Compound	Space group	System	lab value	Theory	Computed band gap [eV]
BaAl2HfO6	P4/mmm	at 20 GPa	-	LDA	2.11
thallium gallium sulfide (TlGaS2)	-	2D sheet, -1% in-plane biaxial strain	-	HSE06@PBE	2.13
hexagonal V2S3Se	P-6m2	-1.5% biaxial strain parallel to (0001)	-	LDA	0.00
tetragonal sodium tetrahydroborate (NaBH4)	P4_2/nmc	P-421c before relaxation	-	HSE06@PBE	7.42
rhombohedral Pb2ZrHfO6	R3m	-	-	RPBE	3.11
cubic La2TiVO6	Fm-3m	-	-	LDA	0.00
orthorhombic MgZn3O4	Amm2	-	Mg0.25Zn0.75O (alloy, wurtzite, P63mc): band gap = 3.8 eV (film, 300 K, optical absorption)	PBE0@PBE	3.86
Mg3ZnO4	P3m1	-	-	PBEsol	2.00
orthorhombic MnFe2Co8Ni	Cmm2	-2.4% biaxial strain parallel to (001)	-	PBE	0.00
trigonal Ge5SSe9	P3m1	-	-	LDA	0.00
Ag5CuSn2	Pmm2	-3% uniaxial strain along [100]	-	PBEsol	0.00
rhombohedral K2CdSe2O6	R-3m	+1% biaxial strain in (0001), no Poisson relaxation	unstrained K2CdSe2O6 (R-3m): band gap = 4.77 eV (powder, UV-vis diffuse reflectance)	PBEsol	3.52
trigonal TiSi3C4	P3m1	in the ZrSi3C4 lattice	-	PBEsol	0.99
orthorhombic GeSi2O6	C222	pressurized to 3 GPa	-	r2SCAN+D3(BJ)-ATM	5.54
monoclinic Ge4S2SeTe	Cm	uniaxial strain ∥ [001]: +1.5%	-	HSE06@PBE	0.48
rhombohedral silver(I) nitrate (AgNO3)	R3m	-	-	r2SCAN0	4.41
nantokite (cuprous chloride)	-	-	band gap = 3.4 eV	PBEsol	0.55
triclinic CdSnSiGeO7	P1	+2% biaxial strain parallel to (001)	-	PBEsol	1.75
trigonal SnSi4C5	P3m1	strained +1.12% in shear between [1-100] and [11-20]	-	HSE06@PBE	1.64
cubic K2VSbO6	Fm-3m	pressurized to 9 GPa	-	PBE	1.23
cubic Laves phase Au2Bi	-	pressurized to 1.5 GPa	Au2Bi (Fd-3m) at ambient pressure: band gap = 0 eV (a metal, no gap)	PBE	0.00
trigonal TaMoSe2Te2	P3m1	+2.4% biaxial strain parallel to (0001)	-	rev-vdW-DF2	0.00
orthorhombic B3Sb2As	Imm2	-	-	HSE06@PBE	1.25
InGaSe2	-	sheet, +3% biaxial strain in its plane	-	GLLB-SC	2.23